Calculated properties

Task: estimate the r2SCAN result for HfZr2SiO8 (Amm2) (remark: doubtful).
Answer: hole effective mass (harmonic mean over directions) 2.193 m0

Task: estimate the PBEsol result for Pd4Au3Ag2In3 (No. 164) (at a pressure of 9 GPa).
Answer: atomic volume 15.9 Å³ per atom

Q: What does rev-vdW-DF2 give for Mo3ReS4Te4 (No. 6) ((001) in-plane biaxial strain of +2.4%)?
A: The theoretical band gap is 0.00 eV.

Task: estimate the PBEsol result for D03-ordered Fe3Al (at a pressure of 12 GPa).
Answer: atomic volume 10.8 Å³ per atom

Q: What does PBE give for AlAg (C2/m) (+1% biaxial strain in the (100) plane, other dimensions held)?
A: The mean nearest-neighbor separation is 2.790 Å, the min. Ag–1NN distance is 2.790 Å and the distance from Ag to its farthest first-shell neighbor is 3.036 Å.

Q: What does PBEsol give for SrAl2NbO6 (No. 155)?
A: The average DOS within approximately ±0.2 eV of the Fermi level is 0.481 states/eV per atom.

Task: estimate the AM05 result for TiO2 (P3221) (+1.5% biaxial strain in the (0001) plane).
Answer: effective mass of electrons 1.14 m0
Experiment gives unstrained TiO2 (anatase, I41/amd) an electron mass of 1 m_e (smallest effective mass, slightly oxygen-deficient).

Task: estimate the SevenNet-l3i5+D3(BJ) (machine-learned potential) result for gray As (-2.4% uniaxial deformation along [1-100]).
Answer: min. optical phonon freq. at Γ (imag. as negative) 169.7 cm-1

Q: What does PET-MAD-S 1.6 (machine-learned potential) give for CuPt-ordered GaAlAs2 (No. 160)?
A: The min. optical phonon freq. at Γ (imag. as negative) is 68.57 cm-1.

Task: estimate the PBEsol result for Co2PtCu4 (No. 160) (ε_biax = -3.6% in the (0001) plane, all other strains zero).
Answer: theoretical band gap 0.00 eV

Task: estimate the GW (G0W0 from PBEsol) result for BN (No. 187) (shear strain of +1.5% between the [1-100] and [0001] directions).
Answer: theoretical direct gap E_g,dir 6.109 eV
As measured, BN (hexagonal (layered), P63/mmc) has a smallest direct gap of 6.42 eV (film, 300 K, photocurrent excitation spectroscopy).

Q: What does LDA give for Ba2TiVS6 (No. 164) ((11-20) in-plane biaxial strain of +0.75%)?
A: The out-of-plane strain normal to (11-20) is -0.507 %.

Task: estimate the r2SCAN result for Bi2Sc2Se3Te3 (No. 8).
Answer: theoretical band gap 0.57 eV

Task: estimate the r2SCAN result for CoCu (Cmmm) (at 5 GPa).
Answer: theoretical band gap 0.00 eV

Q: What does MACE-MPA-0 (machine-learned potential) give for SnGe3Si8 (No. 156) ((0001) in-plane biaxial strain of -1.2%)?
A: The atomic volume is 21.9 Å³ per atom.

Task: estimate the PET-OMat-S (machine-learned potential) result for ScInN2 (No. 156).
Answer: atomic volume 15.3 Å³ per atom

Task: estimate the r2SCAN+rVV10 result for AgAlTe2 (Amm2).
Answer: average DOS within approximately ±0.2 eV of the Fermi level 0.220 states/eV per atom and average v_F 9.462 10⁵ m/s

Q: What does PBE give for YCu4Al8 (I4/mmm)?
A: The atomic volume is 15.3 Å³ per atom.

Q: What does PBEsol give for SnGe3 (No. 12)?
A: The heat of formation is 0.04 eV per atom.

Task: estimate the CHGNet 0.3.0 (machine-learned potential) result for Hg4ZnSe5 (No. 160) ((0001) in-plane biaxial strain of -1%).
Answer: atomic volume 29.1 Å³ per atom

Task: estimate the MACE-MPA-0 (machine-learned potential) result for hexagonal diamond Si (ε_biax = -2.25% in the (0001) plane, all other strains zero).
Answer: elastic strain energy 14.72 meV atom⁻¹ and ⟨σ_∥⟩ (tension positive) -5.337 GPa

Task: estimate the PBEsol result for Pd3Ni (No. 15).
Answer: average DOS within approximately ±0.2 eV of the Fermi level 1.614 states/eV per atom, spin polarisation of the electronic states near the Fermi level -60.50 % and max. atomic spin moment m_s 0.926 Bohr magnetons

Task: estimate the PBE+D3 result for Li2AgAl3O6 (C2/m) (-2.4% biaxial strain in the (001) plane).
Answer: theoretical band gap 2.38 eV

Q: What does PBEsol give for AsNbO4 (Pna21) (+0.8% uniaxial strain along [001])?
A: The distance from Nb to its farthest first-shell neighbor is 2.220 Å and the average Poisson strain is -0.108 %.

Q: What does PBE+D3(BJ) give for Mo4SSe7 (P3m1) (-0.5% biaxial strain in the (0001) plane)?
A: The atomic volume is 19.2 Å³ per atom.

Q: What does PBEsol give for GaSb (No. 119) (-2.25% uniaxial deformation along [110])?
A: The atomic volume is 22.6 Å³ per atom.

Task: estimate the PET-OMat-S (machine-learned potential) result for HfCrAs4 (No. 8).
Answer: min. optical phonon freq. at Γ (imag. as negative) 105.8 cm-1

Q: What does PBEsol give for Zn2VGe2 (No. 44)?
A: The atomic volume is 16.7 Å³ per atom.

Task: estimate the PBE result for fcc Ca (No. 225) (-2% uniaxial deformation along [001]).
Answer: average DOS within approximately ±0.2 eV of the Fermi level 1.304 states/eV per atom, elastic strain energy 0.354 meV atom⁻¹ and longitudinal stress in uniaxial tension (+) or compression (−) -0.132 GPa

Task: estimate the PBE+U result for Cs2Co2P2O7 (Imm2).
Answer: max. atomic spin moment m_s 2.640 Bohr magnetons

Q: What does rev-vdW-DF2 give for a two-dimensional structure of MoSe2 (same cell size and shape as NbSe2)?
A: The E_vac − E_CBM is 4.61 eV.

Task: estimate the r2SCAN result for InGaPAs (No. 25).
Answer: atomic volume 24.2 Å³ per atom